Simulation summary

Mo3Se2S4 (C2/c) by HSE06 => calculated bandgap 1.58 eV
NbOBrF (Imm2) by r2SCAN+rVV10 => E_form -2.42 eV atom⁻¹
Ca2RuO4 (Cmce) by r²SCAN (remark: the magnetic order is undecided) => maximum magnetic moment on an individual atom 1.10 μ_B, volume magnetization μ0M 0.27 T, spin polarization ratio at the Fermi energy (absolute value) 100 %, energy gain of the FM state over the most stable alternative spin configuration 1 meV per magnetic atom; vs experimental value: Ca2RuO4 (Pbca): ordered moment 1.3 μB (for Ru, by neutron diffraction, on a powder)
Sr4As2O (I4/mmm) by r2SCAN, harmonic => lowest zone-centre optical mode frequency calculated with r2SCAN (negative if imaginary) 50 cm^-1, ω_max(Γ) (r2SCAN, no LO-TO splitting) 357 cm^-1, ω_min at cell-doubling q-points (r2SCAN, negative if imaginary) 19 cm^-1, largest-magnitude imaginary frequency in the r2SCAN phonon spectrum (shown as negative, 0 if none) 0 cm^-1, maximum phonon frequency (r2SCAN) 451 cm^-1, ⟨ωph⟩ (r2SCAN) 139 cm^-1